Computed values

Task: estimate the MACE-MPA-0 (machine-learned potential) result for tetragonal VHfO$_{4}$ (I$\bar{4}$m2) (started as F222).
Answer: energy relative to the I-4m2 structure 0.00 meV/atom

Task: estimate the DFT-LDA result for tetragonal SnZnLi$_{2}$S$_{4}$ (I$\bar{4}$2m) (+0.75% uniaxial strain along [100]).
Answer: energy relative to the unstrained cell 0.106 meV/atom and uniaxial stress, positive in tension 0.224 GPa

Q: What does DFT (PBEsol) give for tetragonal Mo$_{4}$WTa$_{3}$N$_{4}$ (P4mm) (-0.75% biaxial strain in the (001) plane)?
A: The density of states within about 0.4 eV of the Fermi level is 0.312 states/eV per atom, the energy relative to the unstrained cell is 2.854 meV/atom and the mean in-plane stress, positive in tension is -4.997 GPa.

Q: What does r²SCAN+D3(BJ) give for rhombohedral ZnGeCl$_{6}$ (R$\bar{3}$) (on the lattice of ZnSnCl6)?
A: The calculated smallest direct gap is 1.585 eV.

Q: What does MS2 give for orthorhombic AlCu$_{2}$Ag (Cmmm)?
A: The density of states within about 0.2 eV of the Fermi level is 0.285 states/eV per atom and the mean Fermi velocity is 9.845 10⁵ m/s.

Q: What does PET-OMAD-S (machine-learned potential) give for B2 RuAl (Pm-3m)?
A: The volume is 13.2 Å³ per atom.
Experimentally, it has a volume of 13.39 Å³/atom (diffraction).

Task: estimate the DFT (PBE) result for cubic gallium monophosphide.
Answer: bulk modulus 73 GPa
As measured, it has a bulk modulus of 87.4 GPa (zincblende, EXAFS).

Task: estimate the GFN1-xTB (tight binding) result for zinc-blende InAs (F-43m) (-1.5% biaxial strain in the (001) plane).
Answer: volume 27.9 Å³ per atom
Experiment gives unstrained InAs (F-43m) a volume of 27.79 Å³/atom (diffraction).

Q: What does DFT (PBEsol) give for KLaTi2O6 (Amm2) (remark: doubtful)?
A: The mean electron effective mass is 0.62 electron masses.

Task: estimate the DFT (PBE) result for hexagonal Zn$_{2}$Cs$_{2}$Cl$_{3}$Br$_{3}$ (P$\bar{6}$m2) (+2.4% biaxial strain in the (10-10) plane).
Answer: hole mass (harmonic mean over directions) 1.051 m_e, energy relative to the unstrained cell 3.165 meV/atom and mean in-plane stress, positive in tension 0.724 GPa

Task: estimate the PET-OMat-S (machine-learned potential) result for LiZnAuSn (F-43m).
Answer: formation energy -0.25 eV per atom

Task: estimate the r2SCAN meta-GGA result for orthorhombic MoWO$_{6}$ (Cmm2) (+3% uniaxial strain along [001], other dimensions held) (remark: doubtful).
Answer: mean electron effective mass 0.41 electron masses